Computed values

At the GGA-PBEsol level, HfZrTi2N4 in R3m (at 3 GPa) shows a volume of 10.4 Å³ per atom.
At the MACE-MPA-0+D3(BJ) (machine-learned potential) level, monoclinic C6H9BrN2S2 in C2/c shows a volume of 11.7 Å³ per atom. Measurements on C6H9BrN2S2 (C2/c) find a volume of 11.80 Å³/atom (291 K, diffraction).